Computed values

rigid-ion Morse (force field) gives GeSiO4 (#173) (-1.5% biaxial strain in the (0001) plane) (remark: doubtful) an energy relative to the unstrained cell of 4.273 meV/atom and a mean in-plane stress, positive in tension of -1.650 GPa.
PET-MAD-S 1.6 (machine-learned potential) gives InBAsSb (Pmm2) (+1% biaxial strain in the (001) plane) (remark: doubtful: it relaxed to a cell whose proportions differ from the given one's by over 8%) an energy relative to the unstrained cell of 1.281 meV/atom and a mean in-plane stress, positive in tension of 0.903 GPa.
PBE predicts that BC8 silicon (remark: doubtful) has a lowest optical phonon at the zone centre (negative if imaginary) of 156.1 cm⁻¹.
RPBE gives HfGeO4 (I41/a) (-0.5% uniaxial strain along [100]) a calculated band gap of 4.13 eV.
PBE predicts that KBiHf2O6 (#38) (started as Cm) has a density of 7.985 g/cm³, a mean distance to the nearest neighbour of 2.155 Å, a lattice constant a of 8.337 Å, a lattice constant b of 5.833 Å, a lattice constant c of 5.996 Å and a shortest distance from Bi to another atom of 2.170 Å.
r2SCAN predicts that Be4SeS3 (#215) has a volume of 15.1 Å³ per atom.
HSEsol predicts that fluorite calcium fluoride has a calculated smallest direct gap of 9.648 eV. Experimentally, CaF2 (Fm-3m) has a smallest direct gap of 12.1 eV (far-UV reflectance).
LDA gives tantalum phosphide (TaP) (#109) (-4.5% uniaxial strain along [100]) a calculated band gap of 0.00 eV. Measurements on unstrained TaP (I41md) find a band gap of 0 eV (metallic, no gap).
PET-OMat-S (machine-learned potential) predicts that a 2D sheet of CdBrI has a lowest optical phonon at the zone centre (negative if imaginary) of 55.60 cm⁻¹.
PET-OMat-S (machine-learned potential) predicts that orthorhombic platinum silicide (#62) (-1.5% biaxial strain in the (001) plane) has a volume of 15.1 Å³ per atom. As measured, unstrained PtSi (Pnma) has a volume of 14.79 Å³/atom (diffraction).
rev-vdW-DF2 predicts that SnGeSeTe (#26) (+2% biaxial strain in the (100) plane, other dimensions held) has an energy relative to the unstrained cell of 3.343 meV/atom and a mean in-plane stress, positive in tension of 0.952 GPa.
HSEsol gives a 2D sheet of HfSSe (+2.25% biaxial strain in its plane) (remark: doubtful) an ionization energy of 6.34 eV.
PBE predicts that CuBiS2 (P3m1) (at 4 GPa) has a density of states within about 0.2 eV of the Fermi level of 0.574 states/eV per atom and a mean Fermi velocity of 4.173 10⁵ m/s.
LDA predicts that LiFeNbO4 (#74) has a formation energy of -2.31 eV per atom.
PBEsol predicts that AlInN2 (R3m) has a density of 5.484 g/cm³, a mean distance to the nearest neighbour of 1.951 Å, a lattice constant a of 3.298 Å, a lattice constant c of 16.37 Å and a mean distance from the In site to its first shell of neighbours of 2.095 Å.
LDA gives 4H-SiC (P63mc) (+0.5% biaxial strain in the (0001) plane) an energy relative to the unstrained cell of 0.969 meV/atom and a mean in-plane stress, positive in tension of 3.038 GPa.
BLYP gives FeCo3 (#65) (+1.5% uniaxial strain along [001]) a magnetic moment of 1.86 μB per atom.
r2SCAN predicts that WMoO6 (P4/mmm) (at 5 GPa) has a calculated smallest direct gap of 0.547 eV.
EAM (force field) predicts that PtPdNi2 (#139) has a lowest optical phonon at the zone centre (negative if imaginary) of 113.0 cm⁻¹.
r2SCAN gives Cu5CoSn2 (#25) (at 10 GPa) a calculated band gap of 0.00 eV.
PBEsol gives Zn2SSe (R3m) an energy relative to the Pmn21 structure of -0.30 meV/atom.
SevenNet-l3i5+D3(BJ) (machine-learned potential) predicts that AlB5As6 (P-6m2) has a bulk modulus of 47 GPa.
LDA gives δ1-molybdenum mononitride a density of states within about 0.2 eV of the Fermi level of 0.520 states/eV per atom and a mean Fermi velocity of 6.507 10⁵ m/s.
PBEsol predicts that ilmenite cadmium metastannate (#148) (+0.8% uniaxial strain along [0001]) has a lattice constant a of 5.483 Å, a lattice constant c of 15.11 Å, a density of 7.068 g/cm³, a mean distance to the nearest neighbour of 2.096 Å, a shortest distance from O to its first shell of neighbours of 2.062 Å and a longest distance from O to its first shell of neighbours of 2.231 Å. Experimentally, unstrained CdSnO3 (ilmenite, R-3) has a = 5.454, c = 14.968 Å. Experimentally, unstrained CdSnO3 (perovskite type, Pnma) has a density of 7.615 g/cm³ (X-ray cell volume).
PBE predicts that potassium dichloroargentate (KAgCl2) (#164) (on the lattice of RbAgCl2) has an electron effective mass of 0.40 electron masses.
r2SCAN predicts that SnGe6C (#156) (+3% uniaxial strain along [0001], other dimensions held) has a mean distance to the nearest neighbour of 2.319 Å, a shortest distance from Ge to its first shell of neighbours of 2.024 Å and a longest distance from Ge to its first shell of neighbours of 2.742 Å.
PBE predicts that CaMn2O3 (#65) has a volume of 12.4 Å³ per atom.
PBE gives Ti5C2N3 (#166) (-2% biaxial strain in the (0001) plane) a calculated band gap of 0.00 eV.
PBEsol gives Ba3Au2 (#148) (at 2 GPa) a volume of 33.4 Å³ per atom.
r2SCAN predicts that Lu6AuCd (#200) (at 2 GPa) has a density of states within about 0.2 eV of the Fermi level of 0.918 states/eV per atom.
SevenNet-l3i5+D3(BJ) (machine-learned potential) gives In3GaTe2Se2 (#156) a bulk modulus of 23 GPa.
LDA gives silver tantalate (AgTaO3) (#221) (-3% biaxial strain in the (001) plane) a volume of 11.5 Å³ per atom. Experimentally, unstrained AgTaO3 (R3c) has a volume of 12.10 Å³/atom (diffraction).